DFT results

According to PBE+D3, spinel CdFe2O4 (space group Fd-3m) has a formation energy per atom of -1.16 eV per atom. In the lab, it shows a formation enthalpy of -1069.8 kJ/mol.
At the revTPSS level, Cd3As2 (cadmium arsenide) (space group I41/acd, #142) shows a formation energy per atom of -0.03 eV per atom. Experimentally, it has a formation enthalpy of -0.08673 eV/atom (tetragonal, 298 K).
According to r2SCAN+rVV10, corrected for spin-orbit coupling, gamma-silver(I) iodide has a formation energy per atom of -0.23 eV per atom. In experiments on it, the formation enthalpy is -14.91 kcal/mol, or -0.3233 eV/atom (zinc blende (γ)).
At the revPBE+D3 level, CaBi2 (space group Cmcm, #63) shows a formation energy per atom of -0.64 eV per atom.
At the GGA-PBE level, La10OSe14 (space group I41/acd) shows a formation energy per atom of -2.15 eV per atom.
At the r2SCAN+D3 level, BiPS4 (bismuth thiophosphate) (space group Ibca, #73) shows a formation energy per atom of -0.39 eV per atom.
At the B3LYP level, LuNi2B2C (lutetium nickel borocarbide) (space group I4/mmm, #139) shows a formation energy per atom of -0.48 eV per atom.
According to HSE06+D3, LaCuOS (lanthanum copper oxysulfide) (space group P4/nmm, #129) has a formation energy per atom of -2.29 eV per atom.
According to r2SCAN+D4, Na2Ti3O7 (sodium trititanate) (space group P21/m, #11) has a formation energy per atom of -3.06 eV per atom. When Na2Ti3O7 (P21/m) is measured, the formation enthalpy is -3482 kJ/mol (298 K, Kubaschewski's thermochemical tables).
At the vdW-DF2 level, half-Heusler MnIrSn shows a formation energy per atom of -0.13 eV per atom.
At the rVV10 level, GaNb4S8 (space group F-43m, #216) shows a formation energy per atom of -1.07 eV per atom.
According to RPBE, K2CuNbS4 (space group Fddd) has a formation energy per atom of -1.06 eV per atom.